Computed values

TaMoS2Se2 (P-6m2) by PBE+D3(BJ) → average volume per atom 19.3 Å^3/atom
Rb2AuAlF6 (Fm-3m) by SevenNet-l3i5+D3(BJ) (machine-learned potential) → average volume per atom 16.2 Å^3/atom
copper nickel oxide Cu2NiO3 (P42/mmc), -1.2% [110] uniaxial strain by DFT (LDA) → average volume per atom 10.0 Å^3/atom
Ga7N3As3P (R3m) by DFT (LDA) → average volume per atom 16.9 Å^3/atom
GaInPSb (Pmm2), biaxial ε∥ = -1%, (001) plane by PET-OMAD-S (machine-learned potential) → average volume per atom 26.5 Å^3/atom
AlBNAs (P-6m2), at 3 GPa by DFT (LDA) → average volume per atom 13.7 Å^3/atom
Sc2Ge2Te5 (P-3m1) by DFT (LDA) → average volume per atom 27.1 Å^3/atom
TaNbP2 (Pc), +2% biaxial strain in the (001) plane by PET-OMat-S+D3(BJ) (machine-learned potential) → average volume per atom 15.9 Å^3/atom
magnesium lead selenide Mg2Pb3Se5 (I4/mmm) by PET-OMat-S (machine-learned potential) → average volume per atom 26.9 Å^3/atom
BaTl2 intermetallic (P63/mmc), biaxial ε∥ = +0.5%, (0001) plane by DFT (PBEsol) → average volume per atom 33.2 Å^3/atom
nickel nitride Ni4N (P-43m), biaxial ε∥ = +1%, (001) plane by DFT (PBE) → average volume per atom 10.9 Å^3/atom
lanthanum bismuth aluminum oxide LaBiAl2O6 (R3) by DFT (LDA) → average volume per atom 10.6 Å^3/atom
HgS (Cmc21) by PET-OMat-S (machine-learned potential) → average volume per atom 27.0 Å^3/atom; vs lab value: HgS (F-43m): volume 25.05 Å³/atom (diffraction)
Nb2AsP (Imm2), -0.5% biaxial strain in the (001) plane by PET-MAD-S 1.6 (machine-learned potential) → average volume per atom 16.7 Å^3/atom
cesium hafnium iodide Cs2HfI6 (Fm-3m) by DFT (PBE) → average volume per atom 48.1 Å^3/atom; vs lab value: volume 43.46 Å³/atom (diffraction)
strontium aluminum titanium oxide SrAl2TiO6 (P4/mmm) by rigid-ion Morse (force field) → average volume per atom 10.4 Å^3/atom